Computed values

Within PBEsol, AgGaSn [I4mm] (+1% biaxial strain in the (001) plane) is found to have a cell length a of 3.164 Å, a c of 12.07 Å, a density ρ of 8.143 g cm⁻³, a ⟨d_NN⟩ of 2.886 Å, a smallest first-neighbour distance of gallium of 2.794 Å and a largest Ga–ligand distance in the first coordination shell of 3.179 Å.

Ge4Si [Imma] (-1.5% biaxial strain parallel to (010)) was studied in PBEsol, where its cell length a equals 3.923 Å, its cell parameter along the b axis equals 4.018 Å, its c equals 27.72 Å, its density ρ equals 4.843 g cm⁻³, its ⟨d_NN⟩ equals 2.410 Å and its smallest first-neighbour distance of germanium equals 2.412 Å.

Within PBE, MgZn2S3 [P3m1] (P = 2 GPa) is found to have a cell length a of 3.871 Å, a c of 9.509 Å, a density ρ of 3.381 g cm⁻³, a ⟨d_NN⟩ of 2.352 Å and a S-site bond length averaged over the 4 nearest neighbours of 2.373 Å.

Ti2N [R-3m] was studied in PBEsol, where its cell length a equals 2.990 Å, its c equals 14.16 Å, its density ρ equals 4.986 g cm⁻³ and its ⟨d_NN⟩ equals 2.056 Å. Experiment gives Ti2N (P42/mnm) a density of 4.913 g/cm³ (X-ray density).

Zn5Se3Te2 [Imm2] (+2% uniaxial strain parallel to [001]) was studied in r²SCAN, where its cell length a equals 4.111 Å, its cell parameter along the b axis equals 20.56 Å, its c equals 5.936 Å, its density ρ equals 5.421 g cm⁻³, its ⟨d_NN⟩ equals 2.493 Å and its smallest first-neighbour distance of zinc equals 2.453 Å.

In2Ga3AlSb6 [P3m1] was studied in LDA, where its cell length a equals 4.388 Å, its c equals 21.53 Å, its density ρ equals 5.534 g cm⁻³ and its ⟨d_NN⟩ equals 2.656 Å.

cubic SrVO3 was studied in PBEsol, where its cell length a equals 3.811 Å, its density ρ equals 5.596 g cm⁻³, its ⟨d_NN⟩ equals 2.063 Å, its smallest first-neighbour distance of oxygen equals 1.906 Å and its largest O–ligand distance in the first coordination shell equals 1.906 Å. Experimentally, it has a = 3.84 Å (diffraction).

Hf2TiN3 [C2/m] (+2.4% uniaxial strain parallel to [001]) was studied in PBE, where its cell length a equals 13.72 Å, its cell parameter along the b axis equals 3.136 Å, its c equals 6.443 Å, its density ρ equals 11.00 g cm⁻³, its ⟨d_NN⟩ equals 2.192 Å and its smallest first-neighbour distance of hafnium equals 2.188 Å.